DFT results

BiTiSe2 (R-3m) was studied in r2SCAN+rVV10, where its E_f equals -0.91 eV atom⁻¹. Within HSE06+D3, titanyl chloride (P63/mmc) is found to have a mean atomic volume of 18.4 Å³ per atom. AuAlSi2As4 (I-4) (temperature: 600, bands: hse06, carriers: electrons, doping: 19) was studied in strained cells' stresses (r2SCAN), where its longitudinal elastic modulus (AMSET input) equals 137 GPa. Within HSE06, TiSnO3 (P-31c) is found to have a theoretical smallest direct band-gap energy Eg,dir of 2.60 eV and a theoretical band gap with SOC of 2.11 eV. Experimentally, TiSnO3 (R-3) has a band gap of 1.82 eV (powder, diffuse reflectance). Hf3TaC2N2 (R-3m) was studied in r2SCAN, for the best-conducting or the mean polarisation, where its lowest plasmon excitation energy (polarization-averaged or polarized along the best-conducting direction) equals 2.66 eV. Within r2SCAN, a (20-21)-oriented surface of AlZr3N2 (P63/mmc) is found to have an E_surf of 1.78 J m-2. Within r2SCAN, CsAgIn2Te4 (P3121) is found to have an a-axis lattice thermal conductivity at 300 K (r2SCAN, phonon BTE) of 0.57 W/(m·K), a BTE-calculated b-direction phonon thermal conductivity κph at 300 K in r2SCAN of 0.57 W/(m·K), a κL along c at 300 K (r2SCAN-BTE) of 0.56 W/(m·K), a mean free path above which phonons carry half of the heat at 300 K (Boltzmann transport, r²SCAN) of 33.9 nm, an isotope-pure κph at T = 300 K, averaged over directions (BTE, r2SCAN) of 0.57 W/(m·K) and a fractional four-phonon contribution to the inverse lifetime of heat-carrying phonons at 300 K from Boltzmann transport theory at the r2SCAN level of 10.6 %. Within AMSET without the carriers' screening of phonons (r2SCAN's bands fitted to HSE06's, with spin-orbit coupling), Ag3TaSe4 (P-43m) (temperature: 900, bands: hse06, carriers: electrons, doping: 19) is found to have an AMSET-calculated electron mobility μe at 900 K of 5 cm²/(V s), an AMSET electron mobility along the second-best axis at 900 K of 5 cm²/(V s), a fraction of electron scattering due to polar phonons in the pure crystal at 900 K of 64 %, a Fröhlich scattering rate for electrons in the pristine material at 900 K of 108.8 per ps, a μn from AMSET at 900 K and 10¹⁹ electrons/cm³ of 3 cm²/(V s) and an electron conductivity σn at 900 K (10¹⁹ electrons/cm³, AMSET) of 6 S/cm. A (10-1)-oriented surface of K3AgAl4O8 (P21/c) was studied in r2SCAN+rVV10, where its E_surf equals 1.33 J m-2. CoFeVO4 (P41) was studied in r2SCAN+U, where its E_f equals -1.90 eV atom⁻¹. The (10-10) surface of CuRhTe2 (P-3m1) was studied in r2SCAN, where its E_surf equals 0.60 J m-2. magnesium tungstate (P-1) was studied in r2SCAN, where its E_f equals -2.59 eV atom⁻¹. When MgWO4 (monoclinic, P2/c) is measured, the formation enthalpy is -1515.9 kJ/mol, or -2.6185 eV/atom (298.15 K).